With GGA-PBEsol, we obtain for Li2TaNbO6 in R3, No. 146 a V/N of 11 Å³ per atom.

With HSE06@PBE, we obtain for Zr2SSe3 in C2, No. 5 (in the unit cell of Sn2SSe3) a calculated Eg of 2.3 eV.

Calculations on La3Ir8Ni in P63/mmc, No. 194 with GGA-PBE yield a maximum site-projected spin moment of 0.000 μ_B.

Calculations on PtNi3SiGe3 in Pm, No. 6 (-2.4% equibiaxial strain in (001)) with GGA-PBE yield a density of states N(E) averaged over approximately EF ± 0.2 eV of 0.365 states/eV per atom.

With MACE-MPA-0 (machine-learned potential), we obtain for Nb4CN3 in Imm2, No. 44 ([010] axis strained uniaxially by +3.6%) a strain-induced change in total energy of 24.61 meV/atom and a uniaxial tensile stress (negative in compression) of 19.70 GPa.

Calculations on Mo5B6 in Cmmm, No. 65 (+2% equibiaxial strain in (010)) with GGA-PBEsol yield a distance from Mo to its farthest first-shell neighbor of 2.458 Å and an out-of-plane strain normal to (010) of -1.464 %.

Calculations on Ca3MgF8 in Cmmm, No. 65 (-2% equibiaxial strain in (010)) with GGA-PBE yield a V/N of 13 Å³ per atom.

Calculations on MnPt5Ni6 in P4/mmm, No. 123 with MS2 yield a density of states N(E) averaged over approximately EF ± 0.4 eV of 0.857 states/eV per atom, a degree of spin polarisation around EF of -32.54 % and a maximum site-projected spin moment of 3.591 μ_B.

Calculations on Zn2AsBr in R3m (+1.5% shear strain between [0001] and [1-100]) with PET-OMat-S (machine-learned potential) (remark: doubtful: it relaxed to a cell whose proportions differ from the given one's by over 8%) yield a strain-induced change in total energy of 0.731 meV/atom and a shear stress component of 0.006 GPa.

In experiments on Co (Fm-3m), the Debye temperature is 410 K (cubic). Calculations on fcc Co with GGA-PBEsol yield a Debye temperature (elastic) of 528.5 K.

Calculations on Sr3Mg2Eu2P6 in Pbam, No. 55 with PBE+U yield a magnetization M of 1.0 μB/atom.

In the lab, Si3N4 (P63/m) shows a volume of 10.39 Å³/atom (150 K, diffraction). Calculations on spinel Si3N4 with revTPSS yield a V/N of 8 Å³ per atom.

With SevenNet-0 (machine-learned potential), we obtain for ZrMoN2 in P-6m2, No. 187 (biaxially strained by +2% in the (10-10) plane, cell otherwise fixed) a strain-induced change in total energy of 17.71 meV/atom and a mean in-plane normal stress in the tension-positive convention of 12.33 GPa.

Calculations on Ge3SiO8 in P2, No. 3 (+0.5% equibiaxial strain in (001)) with GGA-PBE yield a strain-induced change in total energy of 0.503 meV/atom and a mean in-plane normal stress in the tension-positive convention of 2.144 GPa.

With PBE0@PBE, we obtain for HfWO5 in Pmn21, No. 31 (biaxially strained by +1% in the (010) plane, cell otherwise fixed) a calculated minimum vertical band gap of 3.087 eV.

Measurements on AlN (P63mc) find a shear modulus of 127 GPa (ceramic, hot pressed, 1% porosity). Measurements on AlN (hexagonal, P63mc) find a Young's modulus of 345 GPa. With PBE+D3, we obtain for AlN in P63/mmc a shear modulus (VRH average) of 184.3 GPa, an aggregate Young's modulus Y (VRH) of 443.1 GPa and a ΔE relative to the WZ phase of 304.5 meV/atom.